| crystal | symmetry | case | method | remark | result | experimental value |
|---|---|---|---|---|---|---|
| HgTl2F2 | I4/mmm, tetragonal | - | r²SCAN | - | V/N 25.0 Å³ per atom | - |
| NaIrSe2 | P-3m1, trigonal | - | r²SCAN | - | ΔEf -0.76 eV atom⁻¹ | - |
| NbWS4 | P2/m | - | GFN1-xTB (tight binding) | - | V/N 15.7 Å³ per atom | - |
| InAl4N5 | R-3m | - | DSH | doubtful: differences from other cells or methods may come from unequal k-meshes, smearings or other settings | calculated minimum direct band gap 5.134 eV | Al0.8In0.2N (alloy, P63mc): band gap = 4.44 eV (film, in the basal plane, 300 K, spectroscopic ellipsometry) |
| BeZn4SeTe4 | Imm2, orthorhombic | -1.5% biaxial strain in the (001) plane | PBEsol | - | lowest optical-branch frequency at the BZ center (negative for an imaginary mode) 43.35 cm-1; ⟨ε∞⟩ 8.512; directionally averaged long-wavelength refractive index 2.917 | - |
| CaLaNi2Si4 | Amm2, orthorhombic | +3% biaxial strain in the (100) plane | PBEsol | - | density of states N(E) averaged over approximately EF ± 0.2 eV 0.437 states/eV per atom; energy difference ΔE with respect to the unstrained lattice 17.69 meV atom⁻¹; ⟨σ∥⟩ (tension positive) 5.309 GPa | - |
| BaSrCu2Ga2 | P-3m1, trigonal | - | r²SCAN | - | density of states N(E) averaged over approximately EF ± 0.2 eV 0.908 states/eV per atom; polarization-averaged intraband plasma energy 4.724 eV; basal-plane Drude plasma energy ħω_p 5.271 eV; directionally averaged resistivity–mean free path product 12.64 10⁻¹⁶ Ω m²; ρ0λ within the basal plane 10.92 10⁻¹⁶ Ω m²; ρλ product along [001] 18.46 10⁻¹⁶ Ω m² | - |
| indium nitride | F-43m, cubic | at 7.5 GPa | vdW-DF3-opt2 | - | V/N 15.0 Å³ per atom | InN (P63mc) at ambient pressure: volume = 15.39 Å³/atom (diffraction) |
| VWP2 | Pmc2_1, orthorhombic | - | LDA | - | ΔEf -0.73 eV atom⁻¹ | - |
| CuHg2AlSe3S | Cm, monoclinic | - | r²SCAN | - | V/N 24.4 Å³ per atom | - |
| BaLaTe2 | R-3m, rhombohedral | - | HISS+SOC | - | density of states N(E) averaged over approximately EF ± 0.2 eV 0.422 states/eV per atom; average Fermi velocity 6.131 10⁵ m/s | - |
| MnAl | Pm-3m | -1.6% biaxial strain in the (110) plane | PBEsol | - | density of states N(E) averaged over approximately EF ± 0.2 eV 1.038 states/eV per atom; average Fermi velocity 2.660 10⁵ m/s; spin polarisation in the vicinity of the Fermi level -83.38 %; largest single-site spin moment (m_max) 1.821 μ_B; ⟨σ∥⟩ (tension positive) -5.354 GPa | unstrained MnAl (τ, P4/mmm): ordered moment = 1.94 μB (for Mn) |
| V6Mo3MnCr2 | Cmmm | - | vdW-DF2 | - | V/N 14.1 Å³ per atom | - |
| Cs2SnHgCl6 | R-3, rhombohedral | - | HSE06 | - | calculated Eg 1.14 eV | - |
| La2Co8AlGa | Immm | - | optB88-vdW | - | density of states N(E) averaged over approximately EF ± 0.4 eV 1.361 states/eV per atom; spin polarisation in the vicinity of the Fermi level -56.25 %; largest single-site spin moment (m_max) 1.195 μ_B | - |
| NaTlSeTe | I212121 | on the lattice of NaInSeTe | HSE06 | - | calculated Eg 1.47 eV | - |
| NdOs2Al2B | P4/mmm, tetragonal | - | PBEsol | doubtful | net spin moment 0.55 μB per atom | - |
| boron nitride | F-43m, cubic | +2.4% uniaxial strain along [111] | PBEsol | - | V/N 6.0 Å³ per atom | unstrained BN (F-43m): volume = 5.91 Å³/atom (diffraction) |
| Mg3Ni4Pd2Sb3 | Imm2, orthorhombic | - | MACE-MPA-0 (machine-learned potential) | - | polycrystalline transverse sound velocity 1.878 km/s; Debye temperature from elastic constants 251.8 K | - |
| Sr2MnZnO2Se2 | Cm | on the lattice of Sr2MnZnO2S2 | HSE06 | - | maximum phonon frequency at Γ (simulation cell) 642.1 cm-1; largest single-site spin moment (m_max) 3.981 μ_B | - |
| Ba2Ga3Si | P-6m2, hexagonal | - | optPBE-vdW | - | ΔEf -0.50 eV atom⁻¹ | - |
| Cr3Si | Pm-3n | - | HSEsol | - | density of states N(E) averaged over approximately EF ± 0.2 eV 0.487 states/eV per atom | - |
| Mg2Pd3Sb | P-3m1, trigonal | +2.4% biaxial strain in the (0001) plane | AM05+SOC | - | density of states N(E) averaged over approximately EF ± 0.2 eV 0.352 states/eV per atom | - |
| PdS2F | C2221 | - | r²SCAN | - | lowest optical-branch frequency at the BZ center (negative for an imaginary mode) 107.6 cm-1 | - |